r2SCAN meta-GGA gives double perovskite La2ZnTiO6 an atomic volume of 12.4 Å³ per atom. In experiments on La2ZnTiO6 (P21/c), the volume is 12.33 Å³/atom (diffraction).
r²SCAN+rVV10 predicts that Pb2ScSbO6 (R3) has an atomic volume of 13.3 Å³ per atom.